DFT results

* 3C-gallium monophosphide (110) surface, 9.6 Å film: PBE+D3 (remark: doubtful: it includes the strain energy of another functional's geometry) surface energy σ 0.97 J/m² [measured: surface energy = 1.9 J/m² (zinc-blende, (110) face)]
* KAuS in Cmcm, (100) surface, 12.5 Å film: DFT-r2SCAN calculated lowest direct bandgap 2.412 eV
* CrWO₄ in P4̄2₁m: DFT-r2SCAN (remark: doubtful: the average over energy may be far from the value at the Fermi level itself, and can even change the other way) average DOS within approximately ±0.4 eV of the Fermi level 0.100 states/eV per atom
* WNbGe₂Si₂ (010) surface in Amm2, 9.4 Å film: DFT-PBE surface energy σ 1.87 J/m²
* ScNbB2 in Pmn21, neutral B vacancy (site 2 of 2), 32-atom cell: DFT-PBE average DOS within approximately ±0.4 eV of the Fermi level 0.587 states/eV per atom
* TaSi₄C₅ in P3m1: DFT-r2SCAN average DOS within approximately ±0.4 eV of the Fermi level 0.188 states/eV per atom
* Cd₄PbSe₅ (100) surface in Imm2, 8.9 Å film: DFT-PBE calculated lowest direct bandgap 1.301 eV
* β-TaNO (001) surface, 7.7 Å film: PBE0@PBE calculated lowest direct bandgap 3.917 eV [measured: bulk TaNO (P21/c): smallest direct gap = 2.67 eV (powder, optical)]
* ordered Ga₀.₅Al₁.₅O₃ in Cm, phosphorus at the oxygen position (site 1 of 6), 1 in 18: r²SCAN+D3(BJ) (remark: doubtful: it includes the strain energy of another functional's geometry) substitution energy 7.48 eV
* 2H-gallium monosulfide, atomically thin sheet, 1 layer: HSE06@PBE calculated lowest direct bandgap 3.599 eV [measured: bulk GaS (P63/mmc): smallest direct gap = 2.83 eV (single crystal, 298 K, peak position, possibly excitonic, reflection peak)]
* CrGeTe₂ (100) surface in Pnnm, 6.8 Å film: DFT-PBE net magnetic moment μ 1.00 Bohr magnetons per atom
* monoclinic sodium nickel dioxide: vdW-DF-cx net magnetic moment μ 0.25 Bohr magnetons per atom
* rutile GeO2 in P42/mnm, (100) surface, 4.4 Å film: DFT-r2SCAN surface energy σ 1.18 J/m²
* AgInTe₂ (silver indium ditelluride) in R3m, (112̄0) surface, 9.3 Å film: DFT-PBE conduction band minimum below the vacuum level 4.46 eV
* TeSe (110) surface in P4/mmm, 11.6 Å film: DFT-PBEsol work function Φ 4.83 eV
* TlAgTiMg in F4̄3m: DFT-PBE mean atomic volume 19.7 Å3/atom
* L12 Co₃Ta (111) surface, 8.3 Å film: DFT-PBE (remark: doubtful: it includes the strain energy of another functional's geometry) surface energy σ 2.95 J/m²
* Al₄Ga₂AsP₂Sb₃ in Pm: PW91 directionally averaged hole effective mass (harmonic mean) 0.182 m_0
* NbTa₂K₃O₉ in P3̄m1, neutral oxygen vacancy defect (next to 2 Ta), 30-atom cell: DFT-PBE avg. 1NN radial relaxation around the defect (+ outward, − inward) 0.190 Å, largest host-atom relaxation distance 0.191 Å
* SnBaS₂ (010) surface in P2₁/c, 12.5 Å film: HSE06@PBE conduction band minimum below the vacuum level 1.66 eV
* Cs₂GeF₆ (caesium hexafluorogermanate) in Fm3̄m, (110) surface, 9.7 Å film: MS2 (remark: doubtful: it includes the strain energy of another functional's geometry) surface energy σ 0.15 J/m²
* ordered In₀.₆Ga₀.₄P₀.₄As₀.₆ in R3m: MACE-MPA-0+D3(BJ) (machine-learned potential) bulk elastic modulus 64 GPa
* Cu₄YLi in F4̄3m, neutral yttrium vacancy defect, 24-atom cell: DFT-PBEsol average DOS within approximately ±0.4 eV of the Fermi level 0.500 states/eV per atom
* RuCoSi2 in P21, (001) surface, 9.1 Å film: DFT-r2SCAN average DOS within approximately ±0.2 eV of the Fermi level 0.411 states/eV per atom
* Ag₂La in Fd3̄m: vdW-DF-C09 enthalpy of formation -0.18 eV atom⁻¹
* CdZn₂S₃ (100) surface in Cmc2₁, 11.9 Å film: DFT-PBEsol E_vac − E_VBM 6.29 eV
* YScSi2O7 in C2, Fe substituting for Si, 1 in 6: DFT-PBE cell parameter a 6.769 Å, b lattice parameter 8.772 Å, lattice constant c 4.776 Å, mean distance between the dopant and its 4 nearest neighbours 1.785 Å, change in cell volume per atom 1.260 %
* NbTa₂TiC₄ in Cmmm: WC average DOS within approximately ±0.4 eV of the Fermi level 0.313 states/eV per atom
* Cd₆S₅Se in P3m1, silver at the cadmium position (site 3 of 6), 4.17% Ag: PBEsol+D3 (remark: doubtful: the moment doesn't fit the electron count, so bands are partly filled on this k-mesh) net spin magnetisation per cell 0.547 μ_B, highest spin magnetic moment among all atomic sites 0.085 μ_B
* AgTeSe2 in I4/mmm: DFT (LDA) (remark: doubtful: it includes the strain energy of another functional's geometry) enthalpy of mixing ΔH_mix from the Im3̄m end members AgTe₃ and AgSe₃ -23.69 meV per atom
* Mg₃O₂Se in P3̄m1, fluorine at the oxygen position, 1 in 8: DFT-PBE substitution energy 1.16 eV
* SiO₂ (silicon(IV) oxide) in C2, nitrogen at the oxygen position (site 3 of 5), 1 in 16: DFT-PBEsol calculated largest E_g near the Fermi energy 4.078 eV, calculated energy gap between occupied and unoccupied states 0.864 eV [measured: undoped SiO2 (amorphous): band gap = 8.9 eV (approximate)]